Simulation summary

crystal, space group, case, functional, remark, result, experimental value
siderite (FeCO3), -, -, PBE, -, net spin moment 0.80 μ_B/atom, -
Y3In2Al2GaN8, Cm, "Zr substituting for Y (site 3 of 3), 1 in 6", PBEsol, -, a-axis lattice constant 21.01 angstrom; lattice parameter b 3.195 angstrom; lattice parameter c 5.606 angstrom; average distance from the dopant site to its 6 nearest neighbors 2.243 angstrom; relative variation of the volume per atom -1.766 %, -
tetragonal CaTiO3, "I4/mcm, no. 140", -, r2SCAN, -, atomic volume 11.2 Å^3/atom, "volume 11.76 Å³/atom (298 K, diffraction)"
rutile SnO2, -, "substitutional aluminum impurity at the tin site, 1 in 8", r2SCAN, -, a-axis lattice constant 4.732 angstrom; lattice parameter c 3.163 angstrom; average distance from the dopant site to its 6 nearest neighbors 1.947 angstrom; relative variation of the volume per atom -2.788 %, -
HgAlInSe4, "C2, no. 5", -, PBEsol, -, "energy of mixing ΔE_mix (reference states: HgIn2Se4 and HgAl2Se4, both in space group I-4) 0.759 meV per atom", -
GaAl3As3Bi, "R3m, no. 160", "neutral aluminum monovacancy (next to 1 As and 3 Bi), 32-atom cell", WC, "doubtful: the moment doesn't fit the electron count, so bands are partly filled on this k-mesh", computed HOMO-LUMO energy gap ΔE_HL 0.000 eV, -
ordered Mg0.5Hg0.5S, "R3m, no. 160", -, r2SCAN, -, atomic volume 24.3 Å^3/atom, -
tetragonal LaNbO4, -, "(001) facet, 11.5 Å film", PBEsol, -, electron affinity 3.02 eV, -
NiTi2, Fm-3m, "(111) surface, 10.0 Å film", PBEsol, -, avg. NN distance r_NN 2.479 angstrom; film thickness (nucleus to nucleus) 8.184 angstrom; shortest interatomic distance 2.472 angstrom, -
triclinic RuP4, -, "(010) facet, 13.2 Å film", PBE0@PBE, -, computed band-gap energy 1.42 eV, "bulk RuP4 (h, triclinic, P-1): band gap 0.64 eV (powder, 400 to 550 K, thermal gap, twice the resistivity activation energy, resistivity vs temperature)"
Rb2KCrF6, Fm-3m, "(110) surface, 12.7 Å film", PW91, -, electron affinity 2.01 eV, -
Ta, Pm-3n, "(001) surface, 5.9 Å film", PBEsol, -, work function Φ 3.67 eV, "Ta (Im-3m): work function 4.15 eV (single crystal, (001) face)"
Pt3S2Se4, P3m1, "neutral Pt vacancy (site 3 of 3), 36-atom cell, from the pure elements", SCAN, doubtful: it includes the strain energy of another functional's geometry, energy of formation 4.32 eV, -
BiInO3, "Pnma, no. 62", "(100) facet, 12.2 Å film", SevenNet-l3i5 (machine-learned potential), -, E_surf 0.64 J/m², -
wurtzite HgS, "P63mc, no. 186", "(11-20) facet, 8.3 Å film", PET-MAD-S 1.6 (machine-learned potential), -, E_surf 0.20 J/m², -
ordered Mg0.25Cd0.25Zn0.5O, "Amm2, no. 38", "(010) facet, 11.8 Å film", PBEsol, -, work function Φ 5.53 eV, -